First-principles data

ZnGd2BaO5 (Pnma, #62), r2SCAN-D4 optimized structure by HSE (remark: on the structure from r²SCAN+D4) => electronic contribution to the dielectric constant 4.11
Nb3Au (Pm-3n) by revPBE+D3 => length of lattice vector a 5.140 Å [experiment: a = 5.202 Å (A15)]
cubic BaZrO3 (Pm-3m) by PET-OMat, harmonic, on a structure that the potential relaxed and DFT didn't (remark: without LO-TO splitting) => highest Γ-point phonon frequency 467 1/cm [experiment: highest zone-centre phonon 516 cm⁻¹ (cubic perovskite, single crystal, infrared reflectivity with Kramers-Kronig analysis)]
B11 AuTi (P4/nmm, #129) by r²SCAN+rVV10 => E_coh 4.84 eV per atom
rock-salt LiI by B3LYP => calculated band gap 5.56 eV [experiment: band gap 5.9 eV]
HgCs2Se2 (Pbam, #55) by BEEF-vdW => length of lattice vector a 8.553 Å, lattice constant b 10.722 Å, lattice constant c 4.924 Å [experiment: a = 8.185, b = 10.33, c = 4.711 Å (single crystal, 100 K, single-crystal X-ray diffraction, on the paper's own axes)]
Li2Pd3B (P4332) by GGA-PBEsol => longitudinal sound velocity 4.89 km/s, transverse sound velocity 2.17 km/s, Debye temperature T_D 308 K [experiment: Debye temperature 228 K (calorimetric, specific heat)]
VMgLiO4 (Cmcm, #63) by HSEsol => calculated band gap 5.22 eV [experiment: band gap 3.43 eV (powder, UV-Vis diffuse reflectance)]